Computed values

α-Ta2C [P-3m1] / DFT (r2SCAN) / volume 13.8 Å3/atom; vs measured: volume = 13.77 Å³/atom (293 K, diffraction)
orthorhombic SnLi₂TeO₆ [Pnn2] / HSEsol / volume 10.7 Å3/atom; vs measured: volume = 10.89 Å³/atom (diffraction)
triclinic BiZnSb [P1] / r²SCAN+rVV10 / volume 27.3 Å3/atom
Al2SnO4 [Ama2] / DFT (r2SCAN) / volume 14.1 Å3/atom
Zr2Co21B6 [Fm-3m] / DFT (r2SCAN) / volume 10.1 Å3/atom; vs measured: volume = 10.26 Å³/atom (diffraction)
Fe5Ir [P-3m1] / DFT (r2SCAN) / volume 12.4 Å3/atom
monoclinic Zn₃Mn₃As₄O₁₆ [P2₁/c] / r²SCAN+U / volume 12.8 Å3/atom
monoclinic LuO₂H [P2₁/m] / hybrid DFT (HSE06) / volume 10.5 Å3/atom
tetragonal AlZn₂CuS₄ [I4̄2m] / DFT (r2SCAN) / volume 19.0 Å3/atom
hexagonal Ir₃CaB₂ [P6/mmm] / DFT (r2SCAN) / volume 13.3 Å3/atom
hexagonal InDyO₃ [P6₃cm] / r²SCAN+rVV10 / volume 13.9 Å3/atom
orthorhombic Nd₂BaS₄ [Pnma] / r²SCAN+rVV10 / volume 26.8 Å3/atom
tetragonal Pd₂CsSb [P4/nmm] / DFT (r2SCAN) / volume 33.3 Å3/atom
tetragonal CrCaO₄ [I4₁/amd] / HSE06+D3 / volume 13.3 Å3/atom; vs measured: volume = 13.89 Å³/atom (diffraction)
monoclinic ZrCuLiTe₃ [C2/m] / B3LYP / volume 28.6 Å3/atom
Ba5W2N7 [P-1] / DFT (r2SCAN) / volume 20.6 Å3/atom
L21 InPd₂Y / DFT (r2SCAN) / volume 19.3 Å3/atom
tetragonal ScPa [P4/mmm] / r²SCAN+rVV10 / volume 24.2 Å3/atom
PtS-type PtO / DFT (r2SCAN) / volume 12.9 Å3/atom; vs measured: volume = 12.34 Å³/atom (diffraction)
tetragonal MoTa₂ [I4/mmm] / DFT (r2SCAN) / volume 17.1 Å3/atom
hexagonal perovskite Nb₄Ba₅O₁₅ / DFT (r2SCAN) / volume 14.4 Å3/atom; vs measured: volume = 14.28 Å³/atom (298 K, diffraction)
zircon-type CeSiO₄ / r²SCAN+rVV10 / volume 12.6 Å3/atom; vs measured: volume = 12.49 Å³/atom (diffraction)
In5Te6 [C2/m] / r²SCAN+rVV10 / volume 30.4 Å3/atom
orthorhombic YLaTe₃ [Pnma] / DFT (r2SCAN) / volume 32.6 Å3/atom